Cu2Bi2ZrO4Se2 (No. 139) / SCAN0 / calculated lowest direct bandgap 2.447 eV
ZnSnSSe (No. 186), +0.5% biaxial strain in the (0001) plane / DFT-HSE06 / calculated lowest direct bandgap 1.436 eV
Hf3Si3N8 (R3), +4.5% biaxial strain in the (0001) plane, other dimensions held / AM05 / calculated lowest direct bandgap 2.684 eV
Cs4Mg2SnSi (Amm2) / evGW@r2SCAN / calculated lowest direct bandgap 1.057 eV
CdPb2Br6 (No. 166) / DFT-HSE06 / calculated lowest direct bandgap 3.327 eV / reciprocal of the direction-averaged inverse hole effective mass 1.232 m0
H-type La2Si2O7 / DFT-HSE06 / calculated lowest direct bandgap 6.865 eV
LiAlSnPbO6 (No. 146) / mBEEF / calculated lowest direct bandgap 1.768 eV
SrCaLa2Ag2Se6 (Pm), on the lattice of SrCaLa2Ag2Te6 / r2SCAN0 / calculated lowest direct bandgap 3.096 eV
vacancy-ordered double perovskite Rb2SeBr6, -2.4% uniaxial strain along [111] / DFT-PBEsol / calculated lowest direct bandgap 1.878 eV
Ta2O5 (No. 12), -1.2% uniaxial strain along [100] / DFT-HSE06 / calculated lowest direct bandgap 4.736 eV; vs experimental value: unstrained Ta2O5 (Amm2): band gap = 4.0 eV (powder, diffuse reflectance)
ZnSeO4 (No. 88), on the lattice of ZnMoO4 / DFT-r2SCAN / calculated lowest direct bandgap 2.235 eV
RuIn3 (No. 136), +1% uniaxial strain along [100] / DFT-HSE06 / calculated lowest direct bandgap 1.125 eV / energy relative to the unstrained structure 0.815 meV per atom / σ_uniaxial (tensile > 0) 1.253 GPa
ordered GaAs0.5P0.5 (No. 26) / GW (G0W0@HSE06) / calculated lowest direct bandgap 2.023 eV; vs experimental value: GaAs0.5P0.5 (alloy, F-43m): smallest direct gap = 2.04 eV (polycrystal, 1e+17 carriers per cm³, 300 K, electroreflectance)
Li2SiO3 (Cmc21) / HSE06@PBE / calculated lowest direct bandgap 7.409 eV
Cs4Cu2PBi (No. 38) / DFT-r2SCAN / calculated lowest direct bandgap 1.265 eV
RaAs2O6 (No. 162), +0.8% uniaxial strain along [1-100] / B1WC / calculated lowest direct bandgap 5.244 eV
Cu2SiSe3 (No. 9), +1.5% biaxial strain in the (010) plane / B3LYP / calculated lowest direct bandgap 1.622 eV
C8H4P2 (No. 14) / HSE06+D3 / calculated lowest direct bandgap 2.763 eV / reciprocal of the direction-averaged inverse hole effective mass 1.599 m0
CuC2N3 (No. 62), -2% biaxial strain in the (001) plane / DFT-HSE06 (remark: doubtful: it relaxed to a cell whose proportions differ from the given one's by over 8%) / calculated lowest direct bandgap 4.673 eV / energy relative to the unstrained structure 1.951 meV per atom / direction-averaged in-plane stress σip (positive for tension) -0.437 GPa
Cs2PdF6 (No. 225) / DFT-HSE06 / calculated lowest direct bandgap 4.491 eV
antiperovskite Ca3SnO, at 1 GPa / DFT-r2SCAN (remark: doubtful: the gap is so narrow that the bands may be crossed or inverted) / calculated lowest direct bandgap 0.124 eV
GeS2 (No. 92) / DFT-HSE06 / calculated lowest direct bandgap 3.462 eV / reciprocal of the direction-averaged inverse hole effective mass 0.920 m0
Bi2Se3 (No. 164) / PBEsol+D3(BJ) / calculated lowest direct bandgap 0.147 eV; vs experimental value: Bi2Se3 (R-3m): optical gap = 0.29 eV (295 K, onset of interband absorption in infrared transmittance)
C4H7I2NTe2 (No. 9), +1.2% uniaxial strain along [001] / DFT-r2SCAN / calculated lowest direct bandgap 2.025 eV